C5Si3 (space group Cm)
functional: GFN1-xTB (tight binding)
remark: without LO-TO splitting
highest-frequency Γ mode without LO–TO splitting: 984 cm^-1

half-Heusler ZrPtPb
functional: PET-OMAD-S (machine-learned potential)
remark: without LO-TO splitting
highest-frequency Γ mode without LO–TO splitting: 173 cm^-1

CsHF (space group C2/m), at 1.5 GPa
functional: DFT-r2SCAN
remark: without LO-TO splitting
highest-frequency Γ mode without LO–TO splitting: 4171 cm^-1

Rb2PbCd2Se4 (space group C2/m)
functional: PET-MAD-S 1.6 (machine-learned potential)
remark: without LO-TO splitting
highest-frequency Γ mode without LO–TO splitting: 197 cm^-1

LaAl2Sb (space group P4/mmm)
functional: HSE12s
remark: without LO-TO splitting
highest-frequency Γ mode without LO–TO splitting: 233 cm^-1

Ta3MoN2 (space group P3m1)
functional: PET-OMat-S (machine-learned potential)
remark: without LO-TO splitting
highest-frequency Γ mode without LO–TO splitting: 549 cm^-1

In2GaBSb2P2 (space group Pmm2)
functional: PET-OMAD-S (machine-learned potential)
remark: without LO-TO splitting
highest-frequency Γ mode without LO–TO splitting: 544 cm^-1

ordered CdS0.5Te0.5 (space group R3m)
functional: DFT-r2SCAN
remark: without LO-TO splitting
highest-frequency Γ mode without LO–TO splitting: 256 cm^-1

Ca3Sn2PbTe6 (space group C2/m)
functional: DFT-PBEsol
remark: without LO-TO splitting
highest-frequency Γ mode without LO–TO splitting: 165 cm^-1

MgHg6Se5Te2 (space group R3m), -2.4% biaxial strain in the (0001) plane
functional: DFT-r2SCAN
remark: without LO-TO splitting
highest-frequency Γ mode without LO–TO splitting: 315 cm^-1

CuAu-ordered CuInS2 (space group P-4m2), -0.5% biaxial strain in the (001) plane
functional: DFT (LDA)
remark: without LO-TO splitting
highest-frequency Γ mode without LO–TO splitting: 321 cm^-1
observed: unstrained CuInS2 (I-42d): highest zone-centre phonon 328 cm⁻¹ (infrared spectroscopy)

C54 titanium digermanide
functional: HSEsol
remark: without LO-TO splitting
highest-frequency Γ mode without LO–TO splitting: 330 cm^-1